Formula, Symmetry, Theory, Volume [Å³/atom], measured
PdTe2, Pa-3, GGA-PBE, 25, "PdTe2 (P-3m1): volume 23.90 Å³/atom (113 K, diffraction)"
AuAg3, Pmmn, EAM (force field), 17, -
Hf5CN4, No. 87, MACE-MPA-0 (machine-learned potential), 12, -
MgZn3O4, No. 221, GGA-PBE, 10, -
HfSnO4, Cmmm, GGA-PBE, 13, -
PdPtHgTe3, C2/m, optB88-vdW, 26, -
HfWCo2Si2, Pmc21, PET-OMat-S (machine-learned potential), 13, -
SnO, Pnma, rVV10, 20, SnO (P4/nmm): volume 17.48 Å³/atom (diffraction)